L10 MnGa (space group P4/mmm, #123), (100) slab | DFT-r2SCAN | WF 3.99 eV
Hf4TaOs5 (space group P4/mmm) | DFT-r2SCAN | shear modulus μ 122 GPa | Young's modulus of elasticity 314 GPa
ZnAl4As4Se (space group R3m) | DD-RSH-CAM with spin-orbit coupling | computed difference between the lowest direct and fundamental band gaps (E_dir − E_g) in DD-RSH-CAM 0.47 eV
ordered In0.5Al0.5Bi (space group I-42d, #122) | r²SCAN+rVV10 | relative energy of the α-NaFeO2-type phase 110 meV per atom
AgGaSeS (space group Cc) | DFT-HSE06 | computed E_gap 1.80 eV [expt.: AgGaSeS (alloy, I-42d): band gap = 2.33 eV (nanostructure, UV-vis absorption edge extrapolation)]
Ag1 La1 O7 Ta2 (space group I-4m2, #119) | DFT-HSE06 | computed direct gap E_g^dir 2.99 eV
Nd3 Ni2 Sn7 (space group Cmmm, #65) | PBEsol+DMFT at 600 K with a fixed double counting, paramagnetic (remark: 4f levels left out; 4f moments left out) | computed paramagnetic-phase band gap from dynamical mean-field theory 0.0 eV | mass enhancement m*/m from DFT+DMFT 1.06 | γ per formula unit (DMFT) 10.0 mJ/(mol K²) | max. local √⟨m_z²⟩ (DMFT) 0.94 μB | largest long-time local moment (z component, paramagnetic DMFT) 0.03 μB
Bi1 In1 S3 (space group P2_1/m, #11) | r²SCAN+rVV10 | computed E_gap 1.57 eV [expt.: Bi1 In1 S3 (Pnma): band gap = 1.3 eV (film, 500 nm, optical absorption)]